DFT (PBE) predicts that Ca3BN3(110) [P4/mmm, tetragonal] (film thickness 7.6 Å) has a specific surface energy of 0.58 J m⁻². PBE0@PBE gives InGaAl2O6 [R3] a computed largest gap near E_F of 5.655 eV and a computed energy gap between occupied and unoccupied states of 5.655 eV. r2SCAN meta-GGA predicts that the B(C) defect in Hf2CN [P-1, triclinic] (1 of 8 replaced) has a density of electronic states g(E) within roughly 0.4 eV on either side of the Fermi level of 0.206 states/eV per atom. r2SCAN meta-GGA predicts that TaAs2(001) [C2/m, monoclinic] (film thickness 20.2 Å) has a work function Φ of 5.07 eV. PBE+D4 gives ordered Al0.25Ga0.75P [P-43m, cubic] an atomic volume of 20.2 Å^3/atom. DFT (PBEsol) gives TiHfCN [P4/mmm] a density of electronic states g(E) within roughly 0.2 eV on either side of the Fermi level of 0.287 states/eV per atom and an average Fermi velocity of 6.832 10⁵ m/s. WC predicts that a free-standing 2D crystal of beta-MoTe2 (1L) has a work function Φ of 4.56 eV. Measurements on MoTe2 (1T' (monoclinic), P21/m) find a work function of 4.5 eV (film, UPS). DFT (PBEsol) gives the P(C) defect in Nb3CN2 [P-6m2, hexagonal] (1 of 4 replaced) (remark: doubtful: the average over energy may be far from the value at the Fermi level itself, and can even change the other way) a density of electronic states g(E) within roughly 0.4 eV on either side of the Fermi level of 0.370 states/eV per atom. DFT (PBEsol) predicts that ordered Sc0.6Al0.4N(001) [Immm, orthorhombic] (film thickness 22.8 Å) has a mean nearest-neighbour (NN) spacing of 2.088 Å, a separation of the film's two opposite outermost atomic planes of 21.11 Å and a shortest interatomic distance of 1.959 Å. MACE-MPA-0 (machine-learned potential) gives the Al(Mg) defect in wurtzite MgTe [P63mc, hexagonal] (1 of 18 replaced) a substitution energy E_sub of 1.65 eV. MACE-MPA-0 (machine-learned potential) predicts that the (11-20) surface of Al2O3 [R3m] (10.6 Å film) has a specific surface energy of 1.37 J m⁻². In experiments on Al2O3 (phase not stated), the mean surface energy is 0.905 J/m² (face). SevenNet-l3i5 (machine-learned potential) predicts that a free-standing 2D crystal of ordered PtSe1.25S0.75 (remark: doubtful: the cell and its end members may not have kept one structure) has an alloy formation energy referenced to the corresponding PtS2 and PtSe2 sheets of 3.480 meV atom⁻¹. optB86b-vdW gives the (10-10) surface of Mg2SnS3 [P-3m1] (16.4 Å film) an IP of 4.21 eV. WC predicts that Ta2InLiN4 [F222, orthorhombic] has a density of electronic states g(E) within roughly 0.4 eV on either side of the Fermi level of 0.272 states/eV per atom. DFT-LDA predicts that P substituting for O (site 3 of 3) in CrO3 [Ama2] (under -1.2% of biaxial strain in the (001) plane, 16.7% P) has a net spin magnetisation per cell of 5 Bohr magnetons and a largest atomic spin magnetic moment of 2.463 Bohr magnetons. MACE-MPA-0 (machine-learned potential) predicts that hcp Co(0001) [P63/mmc, hexagonal] (film thickness 10.1 Å) has a specific surface energy of 2.27 J m⁻². When Co (β (HCP), P63/mmc) is measured, the mean surface energy is 2.1 J/m². DFT (PBEsol) predicts that NiPdGeSi [Pmn21, orthorhombic] has a lattice parameter along the a axis of 3.344 Å, a cell parameter along the b axis of 5.610 Å, a lattice parameter c of 5.925 Å, a ρ of 7.943 g/cm3, a mean nearest-neighbour (NN) spacing of 2.378 Å and an average distance from Pd to its 9 nearest neighbors of 2.572 Å. DFT (PBEsol) predicts that Si8Ge3C5 [I-4m2, tetragonal] has a ρ of 3.812 g/cm3, a mean nearest-neighbour (NN) spacing of 2.004 Å, a lattice parameter along the a axis of 6.663 Å, a lattice parameter c of 9.862 Å, an average distance from C to its 4 nearest neighbors of 1.968 Å and an average distance from Ge to its 4 nearest neighbors of 2.278 Å. RPBE predicts that InScGaYN4 [Pmm2, orthorhombic] (remark: doubtful: it includes the strain energy of another functional's geometry) has an E_f of -0.61 eV atom⁻¹. PET-OMat-S (machine-learned potential) gives the Vac(Se)^0 defect (next to 3 Mo) in MoTaS2Se2 [P3m1, trigonal] (relative to the pure elements, supercell of 24 atoms) (remark: doubtful: it includes the strain energy of another functional's geometry) a defect formation enthalpy ΔH_f of 2.82 eV. EAM (force field) predicts that L12 AgAu3 [Pm-3m] has a ΔH_mix from the Fm-3m end members Au and Ag of -3.975 meV atom⁻¹. DFT (PBEsol) gives Pt2Si [P-62m, hexagonal] an atomic volume of 14.3 Å^3/atom. Measurements on Pt2Si (I4/mmm) find a volume of 15.49 Å³/atom (diffraction). PBE+D3(BJ) gives a sheet of NbWS4 [Cm] (2 layers) an energy of cleavage of 0.62 J m⁻². HSE06 hybrid DFT predicts that the (11-20) surface of In2AlNP2 [P3m1] (3.8 Å film) has an IP of 6.15 eV. r²SCAN+D3(BJ) predicts that a free-standing 2D crystal of alpha-AgF2 [Pbca, orthorhombic] (1L) has a work function Φ of 7.28 eV. PBEsol+D3 gives chalcopyrite GaAgS2 [I-42d, tetragonal] an E_f of -0.60 eV atom⁻¹. Measurements on it find a formation enthalpy of -302.8 kJ/mol (298 K, EMF). RPBE predicts that the Vac(Te)^0 defect in CoTe2 [Pnnm, orthorhombic] (24-atom host supercell, Te-rich regime) (remark: doubtful: it includes the strain energy of another functional's geometry) has a defect formation enthalpy ΔH_f of 0.81 eV. DFT (PBEsol) gives the C(N) defect (next to 3 Al and 1 In) in ordered Al0.5In0.5N [R3m, rhombohedral] (C doping level: 25%) (remark: doubtful) a net spin magnetisation per cell of 0.162 Bohr magnetons and a largest atomic spin magnetic moment of 0.090 Bohr magnetons. DFT-LDA gives the Al(P)^0 defect (next to 3 Ga and 1 P) in ordered Ga0.5Al0.5P [R3m, rhombohedral] (28-atom host supercell) a net spin magnetisation per cell of 0.000 Bohr magnetons and a largest atomic spin magnetic moment of 0.000 Bohr magnetons. r2SCAN meta-GGA predicts that Be2CdZnSe4 [Cm] has a reciprocal of the direction-averaged inverse hole effective mass of 0.402 m0. SevenNet-0 (machine-learned potential) predicts that the Pb(Ga) defect (site 5 of 5) in AlGa5N6 [P3m1, trigonal] (1 of 20 replaced) has a substitution energy E_sub of 3.89 eV. r²SCAN+SOC predicts that the (11-20) surface of K4ZnCSe [R3m] (13.8 Å film) (remark: doubtful) has a work function Φ of 2.38 eV.